MACE-MPA-0 (machine-learned potential) predicts that cubic double perovskite strontium chromium rhenium oxide has a volume of 12 Å³ per atom. PBEsol predicts that BaNi2AsBi (I4mm) has a volume of 22 Å³ per atom. rigid-ion Morse (force field) predicts that anatase-type tin(IV) oxide has a volume of 13 Å³ per atom. As measured, SnO2 (P42/mnm) has a volume of 11.92 Å³/atom (diffraction). PET-OMat-S (machine-learned potential) gives WSiC2 (No. 186) ((11-20) in-plane biaxial strain of -2%) a volume of 11 Å³ per atom.